[hybrid DFT (HSE06)] Mg3Hg4Se2Te5 (space group R3m), at 4 GPa: relative change in volume ΔV/V0 = -7.792 %
[DFT (r2SCAN)] In4NSb3 (space group R3m), at 4.5 GPa: relative change in volume ΔV/V0 = -7.608 %
[HISS] C10H10Br2N2 (space group P-1), under an applied pressure of 3 GPa (remark: doubtful): hole effective mass (harmonic mean over directions) = 2.124 m_e
[LAK] K4TaNb3N8 (space group P-4) (remark: doubtful: it includes the strain energy of another functional's geometry): formation energy = -1.04 eV atom⁻¹
[hybrid DFT (HSE06)] Pb3SnS4 (space group C2/c), -1.5% [001] uniaxial strain: b lattice parameter = 8.418 Å, lattice parameter c = 7.151 Å, crystallographic density Dx = 6.958 g/cm3, mean nearest-neighbour distance = 2.924 Å, average transverse strain = 0.462 %
[r²SCAN+D3(BJ)] C38H52N2Te2 (space group P-1): calculated electronic band gap = 1.65 eV
[DFT (r2SCAN)] MgRh4Al3 (space group Cmmm), (001)-plane biaxial strain: +1.5%, cell clamped out of plane: mean nearest-neighbour distance = 2.601 Å, shortest Rh–X distance (X in the first shell) = 2.585 Å, d_max from Rh to its first coordination shell = 3.155 Å
[r²SCAN+SOC] TiRh7 (space group Fm-3m), -1% biaxial strain in the (110) plane: total energy per atom referenced to zero strain = 5.054 meV per atom, average in-plane stress (tensile positive) = -5.910 GPa
[TM] TaMnC (space group P-62m): mean atomic volume = 10.3 A^3/atom
[DFT-PBEsol] In4BiSe3 (space group I4/mmm): calculated electronic band gap = 0.00 eV
[GW (G0W0@PBE)] anti-CdCl2-type Cs2O, ε_biax = +3% in the (0001) plane: calculated electronic band gap = 1.54 eV; vs measured: unstrained Cs2O (R-3m): band gap 2.0 eV
[PET-OMat-S (machine-learned potential)] MoNi3 (space group Pmmm): shear modulus (VRH average) = 93.93 GPa, VRH Young's modulus = 245.8 GPa, structural energy difference relative to the Pmmn form = 80.93 meV per atom, Voigt-Reuss-Hill Poisson ratio ν_VRH = 0.308, polycrystalline longitudinal sound velocity = 5.980 km s⁻¹, polycrystalline transverse sound velocity = 3.149 km s⁻¹
[PET-OMat-S+D3(BJ) (machine-learned potential)] C14H12O8S4 (space group P-1), +3.6% [100] uniaxial strain: mean atomic volume = 11.3 A^3/atom; vs measured: unstrained C14H12O8S4 (P-1): volume 11.43 Å³/atom (100 K, diffraction)
[DFT-PBEsol] Y2Si2O7 (space group P21/m), +1% biaxial strain in the (010) plane (remark: doubtful): hole effective mass (harmonic mean over directions) = 4.579 m_e
[DFT-PBEsol] Cu3SbTe4 (space group P-43m): electronic DOS in a window of about ±0.2 eV centered on the Fermi energy = 0.417 states/eV per atom
[DFT-PBEsol] CoRh4 (space group I4/m): lowest zone-centre optic mode frequency (negative when imaginary) = 167.2 cm⁻¹
[hybrid DFT (HSE06)] WAu7 (space group I4/mmm): electronic DOS in a window of about ±0.2 eV centered on the Fermi energy = 0.299 states/eV per atom
[BEEF-vdW] RhPdNi2Ge2 (space group P4mm): electronic DOS in a window of about ±0.2 eV centered on the Fermi energy = 0.419 states/eV per atom
[PET-OMAD-S (machine-learned potential)] ScTi2N3 (space group P-3m1): stiffness matrix element C44 = 198.7 GPa, Voigt-Reuss-Hill Poisson ratio ν_VRH = 0.203, polycrystalline longitudinal sound velocity = 9.576 km s⁻¹, polycrystalline transverse sound velocity = 5.846 km s⁻¹, θD from elastic constants = 898.2 K
[DFT (r2SCAN)] Cu3Pd3In2SnSb (space group Pm), ε_biax = +1.5% in the (001) plane: electronic DOS in a window of about ±0.2 eV centered on the Fermi energy = 0.271 states/eV per atom, average in-plane stress (tensile positive) = 2.603 GPa
[BLYP] BaLaTi2O6 (space group P4/mmm), under an applied pressure of 5 GPa: electronic DOS in a window of about ±0.2 eV centered on the Fermi energy = 0.267 states/eV per atom
[DFT-PBEsol] Ti3Pt (space group Pm-3n), +0.75% shear strain between [110] and [001]: electronic DOS in a window of about ±0.2 eV centered on the Fermi energy = 1.227 states/eV per atom, total energy per atom referenced to zero strain = 0.170 meV per atom, shearing stress = 0.451 GPa
[SevenNet-0 (machine-learned potential)] TaAu3 (space group Pmmn): mean atomic volume = 17.7 A^3/atom
[DFT-PBEsol] Fe3Cu5 (space group P2/m), under an applied pressure of 4 GPa (remark: doubtful): lattice constant a = 5.067 Å, b lattice parameter = 3.456 Å, lattice parameter c = 5.082 Å, crystallographic density Dx = 9.056 g/cm3, mean nearest-neighbour distance = 2.455 Å, shortest Fe–X distance (X in the first shell) = 2.421 Å
[PBEsol+SOC] Sr2CrTaO6 (space group P4/mbm) (remark: not the ground state; doubtful: it includes the strain energy of another functional's geometry): ΔE vs. I4/m order = 34.23 meV per atom
[rVV10] CoSi4O10 (space group P4/ncc): formation energy = -2.37 eV atom⁻¹
[DFT-PBEsol] In3AsSb2 (space group P-3m1): mean atomic volume = 25.8 A^3/atom
[DFT-PBEsol] Sc2MnCdC (space group P4/mmm) (remark: not the ground state; doubtful): crystallographic density Dx = 5.765 g/cm3, mean nearest-neighbour distance = 2.246 Å, lattice constant a = 4.569 Å, lattice parameter c = 3.715 Å, average Cd-site bond length (12 nearest neighbors) = 3.040 Å
[Stillinger-Weber (force field)] ordered CdSe0.2Te0.8 (space group I-4m2): stiffness matrix element C44 = 25.29 GPa, Voigt-Reuss-Hill Poisson ratio ν_VRH = 0.292, polycrystalline longitudinal sound velocity = 3.538 km s⁻¹, polycrystalline transverse sound velocity = 1.917 km s⁻¹, θD from elastic constants = 199.2 K
[DFT (r2SCAN)] RhZn2Ga (space group P21/m): formation energy = -0.37 eV atom⁻¹
[HISS] Ag2CuIn2 (space group I4/mmm): mean atomic volume = 19.2 A^3/atom
[DFT-PBEsol] TiNi2Sb (space group Fm-3m), keeping the ZrNi2Sb lattice: net magnetic moment μ = 0.00 Bohr magnetons per atom